wurtzite zinc selenide (space group #186), Zn-site Ta (Ta_Zn), Ta doping level: 12.5% by PBEsol+SOC → net spin moment of the cell 2.918 μB, largest spin moment on one atom 1.529 μB, largest orbital moment on one atom, in size 0.238 μB
orthorhombic TlI3 (thallium triiodide) (space group #62), (001) facet, 14.4 Å thick film by WC (remark: doubtful: it includes the strain energy of another functional's geometry) → surface energy 0.11 J/m²
monoclinic MgCdZnSe3 (space group #8), neutral antisite Se on the Mg sublattice (Se_Mg), 36-site supercell, all Δμ = 0 relative to the elemental phases by hybrid DFT (HSE06) (remark: doubtful: it includes the strain energy of another functional's geometry) → formation energy 4.52 eV
CaSn4Se6, (100) film, ≈9-Å-thick layer with the outermost Se substituted by Te, indices in the ordered crystal's lattice basis by rev-vdW-DF2 → work function 4.97 eV
tetragonal Cu2InO4 (space group #88) by HSE12s → largest spin moment on one atom 0.758 μB
trigonal Hf2ZrSe2Te4 (space group #156), neutral Te vacancy (V_Te) (site 2 of 4), 36-site supercell, all Δμ = 0 relative to the elemental phases by HSE06+D3(BJ) (remark: doubtful: it includes the strain energy of another functional's geometry) → formation energy 4.03 eV
trigonal Ga4TeSe2S (space group #156), S-site Sb (Sb_S), substituted fraction x = 1/4 by rev-vdW-DF2 (remark: doubtful: the moment doesn't fit the electron count, so bands are partly filled on this k-mesh) → net spin moment of the cell 0.556 μB, largest spin moment on one atom 0.055 μB
orthorhombic Sr3Cu2O5 (space group #71), (010) facet, 3.9 Å thick film by vdW-DF-cx (remark: doubtful: the gap is so narrow that the bands may be crossed or inverted) → computed smallest direct gap 0.306 eV
cubic LiZrRhSn (space group #216) by optB88-vdW → hole mass (harmonic mean over directions) 0.964 m_e
monoclinic CsAu2F7 (space group #15) by DFT (r2SCAN) → volume 18.9 Å³ per atom
BiSeBr (space group P3m1), sheet, 1 layer by TPSS (remark: doubtful) → ionization energy 6.24 eV
TiMo3S7Te (space group P3m1) by HSE12 → largest spin moment on one atom 0.599 μB
tetragonal Y2Pd4CuGa3 (space group #115), neutral antisite Ga on the Cu sublattice (Ga_Cu), supercell of 40 atoms by DFT (r2SCAN) → mean outward shift of the defect site's first shell of neighbours 0.022 Å, largest shift of a host atom 0.064 Å
monoclinic Pd2Au3In2 (space group #12), (100) facet, 8.6 Å thick film by DFT (r2SCAN) → mean distance to the nearest neighbour 2.742 Å, distance between the film's outermost nuclei 7.537 Å, shortest distance between two atoms 2.616 Å
tetragonal V5B2P (space group #140) by DFT-PBEsol → density of states within about 0.4 eV of the Fermi level 0.363 states/eV per atom
rhombohedral Ba2BiTaO6 (space group #148), Ta-site Sn (Sn_Ta), substituted fraction x = 1/4 by r2SCAN+D3(BJ) (remark: doubtful) → net spin moment of the cell 1 μB
triclinic Ba6FeCoC8 (space group #2) by HSE12 → computed band gap 0.00 eV
trigonal W3VS4Se4 (space group #156), neutral S vacancy (Vac_S) (site 1 of 4), supercell of 36 atoms by r2SCAN+D3(BJ) → density of states within about 0.4 eV of the Fermi level 0.115 states/eV per atom, spin polarisation near the Fermi level -39.12 %, net spin moment of the cell 2.855 μB, largest spin moment on one atom 0.965 μB
rhombohedral Mn4SiGe3 (space group #146) by DFT (r2SCAN) (remark: doubtful) → energy of mixing from MnSi and MnGe in the P213 structure 22.80 meV/atom
rhombohedral Zr3NbC2N2 (space group #166), neutral antisite Zr on the Nb sublattice (Zr_Nb), 32-site supercell, all Δμ = 0 relative to the elemental phases by r2SCAN+SOC → formation energy -0.64 eV
InGaAs2 (space group Pmc21), neutral Ga vacancy, 32-atom cell by r2SCAN+D3(BJ) → computed widest gap near the Fermi level 0.484 eV, computed gap between filled and empty levels 0.000 eV; vs measured: Ga0.5In0.5As (alloy, F-43m): band gap = 0.72 eV (polycrystal, 300 K, direct, n = 5e16 to 2.5e18 cm-3, photoconductivity)
orthorhombic GaAl3P4 (space group #25), -0.75% biaxial epitaxial strain on (100), i.e. {110} referred to the cubic parent cell by PBEsol0 → computed widest gap near the Fermi level 2.749 eV, computed gap between filled and empty levels 2.749 eV
tetragonal Hf3Si2 (space group #127) by AM05 → density of states within about 0.4 eV of the Fermi level 0.665 states/eV per atom
orthorhombic SrO2 (strontium peroxide) (space group #63), Sr-site Bi (Bi_Sr), substituted fraction x = 1/12 by DFT-PBEsol → lattice constant a 5.008 Å, lattice constant b 8.329 Å, lattice constant c 4.841 Å, mean distance from the doped site to its 8 nearest neighbours 2.474 Å, change in volume per atom -1.160 %
hexagonal molybdenum ditelluride by hybrid DFT (HSE06) → computed widest gap near the Fermi level 1.190 eV, computed gap between filled and empty levels 1.190 eV; vs measured: band gap = 0.88 eV (2H, 300 K, infrared measurement at ambient conditions)
tetragonal TiNb (space group #139), (110) facet, 8.2 Å thick film by hybrid DFT (HSE06) (remark: doubtful: it includes the strain energy of another functional's geometry) → surface energy 1.95 J/m²
CoPTe (space group Pbca) by HSEsol → hole mass (harmonic mean over directions) 0.402 m_e
rhombohedral CrRuFeGe (space group #160) by DFT (r2SCAN) (remark: doubtful) → largest spin moment on one atom 2.223 μB
tetragonal Ca2Rh3CuSb4 (space group #115), neutral Sb vacancy (V_Sb) (site 1 of 3), supercell of 30 atoms by DFT (r2SCAN) → mean outward shift of the defect site's first shell of neighbours 0.000 Å, largest shift of a host atom 0.172 Å
tetragonal Be2SnSiAs4 (space group #82), As-site Bi (Bi_As), Bi doping level: 12.5% by hybrid DFT (HSE06) → computed widest gap near the Fermi level 0.868 eV, computed gap between filled and empty levels 0.868 eV
orthorhombic Pd4AgHg2 (space group #71) by SevenNet-l3i5 (machine-learned potential) → transverse speed of sound in a polycrystal 1.597 km/s, elastic Debye temperature 207.6 K
tetragonal Fe3Co2Pd (space group #123), (110) facet, 3.8 Å thick film by hybrid DFT (HSE06) → computed band gap 0.00 eV